Calculations on BaAg2Sn2 (I4/mmm) (-1.5% biaxial strain in the (100) plane) with PET-OMAD-S (machine-learned potential) yield a strain energy of 3.893 meV per atom and an average in-plane stress (tensile positive) of -1.659 GPa.
With PET-OMat-S+D3(BJ) (machine-learned potential), we obtain for orthorhombic magnesium cadmium mercury selenide (MgCd2HgSe4) (Amm2) a VRH shear modulus G of 14.08 GPa, a polycrystalline Young's modulus (Hill) of 38.56 GPa, a VRH Poisson's ratio of 0.369, a longitudinal wave speed c_L in a polycrystal of 3.466 km s⁻¹, a v_t (polycrystal) of 1.580 km s⁻¹ and a Debye temperature Θ_D from the average sound velocity of 174.2 K.
With HSE06+D3(BJ), we obtain for triclinic CoZnI3Br (P1) (remark: doubtful) a hole effective mass (harmonic mean over directions) of 0.691 m_e.
Calculations on tetragonal tungsten titanium silicide (WTiSi4) (P4/nmm) with PET-OMat-S (machine-learned potential) yield an E_f of -0.36 eV atom⁻¹.
With HSE06, we obtain for tetragonal V-Ru-Co compound VRuCo2 (P4/mmm) a near-Fermi-level density of states (DOS, window half-width ≈ 0.2 eV) of 0.566 states/eV per atom, an avg. Fermi velocity v_F of 4.842 10⁵ m/s, a VRH shear modulus G of 163.7 GPa, a polycrystalline Young's modulus (Hill) of 414.1 GPa, an elastic stiffness c11 of 433.1 GPa and an elastic stiffness c12 of 262.5 GPa.
With r2SCAN+rVV10, we obtain for Ni3PdAg (C2/c) a cell volume per atom of 12.8 Å³ per atom.
Calculations on P (Amm2) (-1% biaxial strain in the (001) plane) with r2SCAN+D3(BJ) yield a length of lattice vector a of 3.209 angstrom, a b of 9.839 angstrom, a lattice parameter c of 7.904 angstrom, a ρ_calc of 2.473 g/cm³, an average nearest-neighbour interatomic distance of 2.160 angstrom and a smallest first-neighbour distance of phosphorus of 2.125 angstrom. In experiments on unstrained P (phase not stated), the density is 1.82 g/cm³ (300 K).
Calculations on VPb2I6 (C2/m) (on the lattice of VSn2I6) with rVV10 yield a lowest q = 0 optical phonon frequency ν_opt (minus sign if imaginary) of 12.17 cm^-1.
Calculations on trigonal beryllium selenide (BeSe) (P-3m1) with r2SCAN+D3(BJ) (remark: without LO-TO splitting) yield a highest optical phonon frequency at Γ of 517 cm^-1. Experiment gives BeSe (F-43m) a highest zone-centre phonon of 501 cm⁻¹ (film, Raman scattering).
Calculations on V2Pd8NiRu (C2/m) (+2.4% uniaxial strain along [010], other dimensions held) with HISS yield a near-Fermi-level density of states (DOS, window half-width ≈ 0.4 eV) of 0.626 states/eV per atom.
Calculations on TiO2-II (Pbcn) (+5.4% shear strain between [001] and [100]) with PBEsol+U yield a computed min. direct gap of 3.140 eV. In experiments on unstrained TiO2 (anatase, I41/amd), the smallest direct gap is 3.5 eV.
Calculations on delafossite AgAlO2 (R-3m) (at 12 GPa) with PBEsol (remark: without LO-TO splitting) yield a highest optical phonon frequency at Γ of 750 cm^-1. In experiments on AgAlO2 (3-layer polytype, R-3m) at ambient pressure, the highest zone-centre phonon is 711 cm⁻¹ (powder, Raman).
With DD-r2SCANH, we obtain for hexagonal yttrium nitride (YN) (P63/mmc) (+1.5% shear strain between [1-100] and [11-20]) a computed energy gap of 1.95 eV. As measured, unstrained YN (Fm-3m) has a band gap of 1.5 eV.
With r2SCAN, we obtain for rhombohedral zirconium aluminum carbide (Zr6AlC) (R-3) a ρ_calc of 5.949 g/cm³, an average nearest-neighbour interatomic distance of 2.372 angstrom, a length of lattice vector a of 8.542 angstrom, a lattice parameter c of 7.770 angstrom and an average C-site bond length (6 nearest neighbors) of 2.262 angstrom.
With PET-MAD-S 1.6 (machine-learned potential), we obtain for orthorhombic Ga3InNAs3 (Amm2) a lowest q = 0 optical phonon frequency ν_opt (minus sign if imaginary) of -74.51 cm^-1.
With HSE06, we obtain for monoclinic La-Pt compound La4Pt (P2/m) a near-Fermi-level density of states (DOS, window half-width ≈ 0.2 eV) of 1.001 states/eV per atom.
Calculations on tetragonal Fr2K2OBrCl (I4mm) with PBEsol yield an E_f of -1.55 eV atom⁻¹.
Calculations on ZrSi2 (Cmmm) with r2SCAN yield a ρ_calc of 4.810 g/cm³, an average nearest-neighbour interatomic distance of 2.561 angstrom, a length of lattice vector a of 3.643 angstrom, a b of 15.26 angstrom, a lattice parameter c of 3.662 angstrom and a d_min(Zr–any atom) of 2.711 angstrom. As measured, ZrSi2 (C49 orthorhombic, Cmcm) has a density of 4.73 g/cm³.
With PET-OMat-S (machine-learned potential), we obtain for tetragonal Mg-Sc-Ni compound MgScNi (I4mm) a cell volume per atom of 17.9 Å³ per atom.
Calculations on NaCeS2 (R-3m) with r2SCAN yield a magnetization M of 0.25 μB per atom.
With r2SCAN, we obtain for tetragonal Au-Ag-In compound Au2AgIn (I-4m2) a length of lattice vector a of 4.113 angstrom, a lattice parameter c of 8.678 angstrom, a ρ_calc of 13.95 g/cm³ and an average nearest-neighbour interatomic distance of 2.908 angstrom.
With r2SCAN+rVV10, we obtain for cubic ordered PdAl0.25Ga0.75 (Im-3m) a cell volume per atom of 14.3 Å³ per atom.
With PBEsol, we obtain for tetragonal strontium calcium bismuth oxide (Sr3Ca2Bi2O2) (P-4m2) an E_f of -1.77 eV atom⁻¹.
With PBEsol, we obtain for orthorhombic Y-Pt compound YPt (Cmcm) a bulk resistivity at room temperature of 14.8 uOhm cm.
With LDA, we obtain for cubic Mg4SiGeO8 (F-43m) an energy relative to the composition-weighted average of Mg2SiO4 and Mg2GeO4 in their Fd-3m forms of 4.616 meV per atom.
Calculations on tetragonal calcium nickel palladium silicide (CaNiPdSi2) (I-4m2) with HSE06 (remark: without LO-TO splitting) yield a highest optical phonon frequency at Γ of 355 cm^-1.
With MS2, we obtain for cubic chromium germanide (Cr3Ge) (Pm-3n) (-2% biaxial strain in the (001) plane) a near-Fermi-level density of states (DOS, window half-width ≈ 0.2 eV) of 0.709 states/eV per atom, a strain energy of 16.77 meV per atom and an average in-plane stress (tensile positive) of -12.06 GPa.
Calculations on L12 MnPt3 with PBEsol yield a cell volume per atom of 14.5 Å³ per atom. When it is measured, the volume is 14.80 Å³/atom (diffraction).
With vdW-DF, we obtain for CaPtGaAl2 (I4mm) a cell volume per atom of 20.4 Å³ per atom.
With LDA, we obtain for hexagonal HfMoSe2Te2 (P-6m2) a near-Fermi-level density of states (DOS, window half-width ≈ 0.2 eV) of 0.419 states/eV per atom.
Calculations on Ni2P (Fm-3m) with r2SCAN yield a K_0 of 198 GPa.
Calculations on tetragonal magnesium cadmium mercury selenide (MgCdHg2Se4) (I-42m) (+0.8% uniaxial strain along [100]) with HSE06 yield a computed min. direct gap of 1.068 eV, a strain energy of 0.156 meV per atom and a uniaxial tensile stress (negative in compression) of 0.219 GPa.